DFT results

* Pd5ZnSe (space group P4/mmm): HSE theoretical E$_{gap}$ 0.0 eV
* Y$_{3}$MgRhIr$_{2}$Sn$_{2}$ (space group Amm2): r²SCAN theoretical E$_{gap}$ 0.0 eV
* BiCd4O(BO3)3 (space group Cm): GW (G0W0 from r2SCAN) theoretical E$_{gap}$ 4.0 eV
* FrSb(PO$_{4}$)$_{2}$ (space group P$\bar{3}$): HSE theoretical E$_{gap}$ 5.2 eV
* Ba$_{2}$InBi$_{3}$ (space group Pnma): r2SCAN+rVV10 theoretical E$_{gap}$ 0.0 eV
* Mg$_{4}$MnSe$_{5}$ (space group I$\bar{4}$): r2SCAN+rVV10 theoretical E$_{gap}$ 2.8 eV
* Pu2O2Cl (space group P-3m1): HSE theoretical E$_{gap}$ 0.2 eV
* Cs$_{2}$LaPuS$_{4}$ (space group P2/m): HSE theoretical E$_{gap}$ 2.1 eV
* Y₂FeCoGe₄ (space group No. 38): r²SCAN theoretical E$_{gap}$ 0.0 eV
* BaCuSb$_{2}$ (space group Cmcm): r2SCAN+rVV10 theoretical E$_{gap}$ 0.0 eV
* Li$_{2}$Cd$_{3}$(SeO$_{3}$)$_{4}$ (space group P$\bar{1}$): HSE theoretical E$_{gap}$ 5.0 eV; vs experiment: band gap = 4.88 eV (powder, UV-vis diffuse reflectance)
* K$_{2}$Na$_{2}$HgSb$_{2}$ (space group R$\bar{3}$m): HSE theoretical E$_{gap}$ 1.4 eV
* Cd2GeP4 (space group Pnma): HSE theoretical E$_{gap}$ 1.3 eV
* La4CoAg2 (space group C2/m): r²SCAN theoretical E$_{gap}$ 0.0 eV
* CaPd$_{5}$Sn$_{3}$ (space group Cmcm): r²SCAN theoretical E$_{gap}$ 0.0 eV
* Ca$_{6}$Co$_{3}$FeO$_{12}$ (space group C2): HSE theoretical E$_{gap}$ 2.6 eV